Simulation summary

Calculations on InAlS3 in No. 155 with MACE-MPA-0+D3(BJ) (machine-learned potential) yield a V/N of 19 Å³/atom.

Calculations on In5As3Sb2 in No. 119 (-1.6% isotropic strain within the (001) plane) with MACE-MPA-0 (machine-learned potential) yield a V/N of 32 Å³/atom.

Calculations on CeCuBi in F-43m with DFT (r2SCAN) yield a V/N of 25 Å³/atom.

With PET-OMat-S (machine-learned potential), we obtain for Ti2ZrNbGe2Si6 in No. 21 (+0.8% isotropic strain within the (010) plane) a V/N of 16 Å³/atom.

Calculations on Ag2PdO2 in No. 71 (under 8 GPa) with WC yield a V/N of 13 Å³/atom. In the lab, Ag2PdO2 (Immm) at ambient pressure shows a volume of 13.56 Å³/atom (diffraction).

Calculations on In3Cu5O4 in No. 6 (under 4 GPa) with PET-MAD-S 1.6 (machine-learned potential) yield a V/N of 14 Å³/atom.

With MACE-MPA-0 (machine-learned potential), we obtain for Sc5InN6 in No. 65 (-3% isotropic strain within the (001) plane) a V/N of 11 Å³/atom.

Calculations on VTiSi2 in No. 65 (-1.5% [001] uniaxial strain) with MS2 yield a V/N of 14 Å³/atom.

With DFT (PBEsol), we obtain for SnSiO4 in No. 216 (under 0.5 GPa) a V/N of 22 Å³/atom.

Calculations on MgCd2Se3 in No. 36 with PET-OMat-S (machine-learned potential) yield a V/N of 29 Å³/atom.

With PET-OMat-S (machine-learned potential), we obtain for ZrRuSi2 in No. 31 a V/N of 15 Å³/atom.

Calculations on WTiS2Se2 in No. 156 with vdW-DF-cx yield a V/N of 19 Å³/atom.